Computed values

When BaPdCuGa (R3m) (+3% biaxial strain in the (0001) plane) is calculated with r2SCAN+SOC, the DOS near E$_{F}$ (about ±0.2 eV) is 0.552 states/eV per atom, the average electron speed at the Fermi level is 5.336 10⁵ m/s, the strain energy is 19.86 meV per atom and the half-trace of the in-plane stress tensor (compression negative) is 4.418 GPa.
We ran PBEsol on trigonal Mn$_{2}$Fe$_{7}$ (P$\bar{3}$1m, No. 162) (remark: not the ground state; doubtful) and found that its DOS near E$_{F}$ (about ±0.2 eV) is 1.618 states/eV per atom, its arithmetic mean of the Voigt and Reuss shear moduli is 175.2 GPa, its modulus of elasticity (Hill average) is 444.2 GPa, its C11 is 604.3 GPa, its C12 is 202.5 GPa and its C13 is 149.2 GPa.
When tetragonal Ca$_{2}$AgY (P4mm, No. 99) is calculated with HISS+SOC, the DOS near E$_{F}$ (about ±0.2 eV) is 0.906 states/eV per atom and the average electron speed at the Fermi level is 3.275 10⁵ m/s.
When tetragonal BaSr$_{2}$Cd (I4/mmm, No. 139) (on the lattice of BaSr2Zn) is calculated with HISS, the DOS near E$_{F}$ (about ±0.2 eV) is 0.805 states/eV per atom.
We ran r2SCAN on Pt2CoAl3 (P4/mmm) (+1.5% uniaxial strain along [110]) and found that its DOS near E$_{F}$ (about ±0.2 eV) is 0.551 states/eV per atom, its strain energy is 1.790 meV per atom and its σ (uniaxial, tension positive) is 2.445 GPa.
In the lab, Fe2B (tetragonal CuAl2-type, I4/mcm) at ambient pressure shows an ordered moment of 1.9 μB (for Fe). We ran r2SCAN on tetragonal Fe2B (I4/mcm) (at 8 GPa) and found that its DOS near E$_{F}$ (about ±0.2 eV) is 0.476 states/eV per atom, its spin polarisation near the Fermi level is -46.06 % and its largest single-site spin moment (m$_{max}$) is 2.440 μ_B.
When rhombohedral Ba$_{2}$In$_{3}$Ge (R$\bar{3}$m, No. 166) is calculated with r2SCAN, the DOS near E$_{F}$ (about ±0.2 eV) is 0.413 states/eV per atom, the arithmetic mean of the Voigt and Reuss shear moduli is 25.70 GPa, the modulus of elasticity (Hill average) is 63.30 GPa, the C11 is 77.44 GPa, the C12 is 25.37 GPa and the C13 is 22.13 GPa.
When hexagonal Ti$_{2}$V$_{3}$CN$_{4}$ (P$\bar{6}$m2, No. 187) (on the lattice of Ti2Nb3CN4) is calculated with r2SCAN, the DOS near E$_{F}$ (about ±0.2 eV) is 0.504 states/eV per atom, the spin polarisation near the Fermi level is 34.72 % and the largest single-site spin moment (m$_{max}$) is 0.462 μ_B.
We ran LDA+SOC on tetragonal MnFeSe$_{2}$ (P$\bar{4}$m2, No. 115) and found that its DOS near E$_{F}$ (about ±0.2 eV) is 0.949 states/eV per atom, its largest single-site spin moment (m$_{max}$) is 1.761 μ_B and its largest magnitude of the atomic orbital moment μ$_{L}$ is 0.048 μ_B.
When monoclinic Ta$_{2}$Se$_{3}$ (P2$_{1}$/m, No. 11) is calculated with PBEsol, the DOS near E$_{F}$ (about ±0.2 eV) is 0.379 states/eV per atom.
We ran PBEsol on cubic IrRhZnAl (F$\bar{4}$3m, No. 216) (-2.4% biaxial strain in the (110) plane) and found that its DOS near E$_{F}$ (about ±0.2 eV) is 0.244 states/eV per atom, its average electron speed at the Fermi level is 9.181 10⁵ m/s, its strain energy is 22.25 meV per atom and its half-trace of the in-plane stress tensor (compression negative) is -11.86 GPa.
When AuSnBi (F-43m) is calculated with rSCAN (remark: doubtful), the DOS near E$_{F}$ (about ±0.2 eV) is 0.376 states/eV per atom.
We ran HSE06 on BaAgGa3 (I4mm) (+2.4% biaxial strain in the (001) plane, other dimensions held) and found that its DOS near E$_{F}$ (about ±0.2 eV) is 0.379 states/eV per atom, its strain energy is 7.878 meV per atom and its half-trace of the in-plane stress tensor (compression negative) is 2.097 GPa.
When tetragonal Li$_{4}$CuSi (P4/mmm, No. 123) (on the lattice of Au4CuSi) is calculated with r2SCAN+SOC, the DOS near E$_{F}$ (about ±0.2 eV) is 0.366 states/eV per atom.
We ran LDA on NiSe2 (P-3m1) and found that its DOS near E$_{F}$ (about ±0.2 eV) is 0.490 states/eV per atom and its average electron speed at the Fermi level is 4.998 10⁵ m/s.
When orthorhombic AuAgCu (Imm2, No. 44) is calculated with LDA, the DOS near E$_{F}$ (about ±0.2 eV) is 0.261 states/eV per atom and the average electron speed at the Fermi level is 11.11 10⁵ m/s.